Computed values

* BaK2S2 (space group P-3m1), +1% uniaxial strain along [11-20]: DFT (PBEsol) volume per atom 31.8 A^3/atom
* TiHfCN (space group R3m), +3% uniaxial strain along [0001]: DFT (r2SCAN) volume per atom 11.2 A^3/atom
* CdCl2 (space group P-3m1): PBE+D3(BJ) volume per atom 24.9 A^3/atom [experiment: CdCl2 (R-3m): volume 24.94 Å³/atom (diffraction)]
* SiGe7 (space group P-43m): DFT (r2SCAN) volume per atom 22.5 A^3/atom
* Ba3HfF10 (space group Pmmm): SevenNet-0 (machine-learned potential) volume per atom 16.0 A^3/atom
* Na2LiScF6 (space group Fm-3m): DFT (r2SCAN) volume per atom 12.3 A^3/atom
* Ti4AlGeC2 (space group P-6m2): PET-OMat-S (machine-learned potential) volume per atom 13.7 A^3/atom
* OsAgS3 (space group R3c), +2% biaxial strain in the (0001) plane: SevenNet-l3i5 (machine-learned potential) volume per atom 18.5 A^3/atom
* antiperovskite Fe3ZnC: DFT (PBEsol) volume per atom 10.5 A^3/atom
* Ta2O5 (space group Cmmm): DFT (PBE) volume per atom 13.8 A^3/atom [experiment: Ta2O5 (Pmmm): volume 12.73 Å³/atom (diffraction)]
* BaSrRu2O6 (space group Amm2), +2.4% uniaxial strain along [100]: DFT (PBEsol) volume per atom 12.6 A^3/atom
* Ba2CeMoO6 (space group P4/mmm): DFT (PBEsol) volume per atom 15.3 A^3/atom